Simulation summary

1. orthorhombic O<sub>4</sub>TaV (No. 36): PET-OMat-S (machine-learned potential) (remark: without LO-TO splitting) highest zone-center phonon frequency 959 cm-1
2. tetragonal Al<sub>3</sub>As<sub>4</sub>Ga<sub>2</sub>Sb (No. 119): GFN1-xTB (tight binding) (remark: without LO-TO splitting) highest zone-center phonon frequency 371 cm-1
3. orthorhombic stannous oxide (No. 31), uniaxial [001] strain of +0.5%: PET-OMat-S+D3(BJ) (machine-learned potential) (remark: without LO-TO splitting) highest zone-center phonon frequency 465 cm-1
4. rock-salt NaBr (Fm-3m): LDA (remark: without LO-TO splitting) highest zone-center phonon frequency 154 cm-1; vs measured: NaBr (Fm-3m): highest zone-centre phonon 135 cm⁻¹ (film, far-infrared transmission)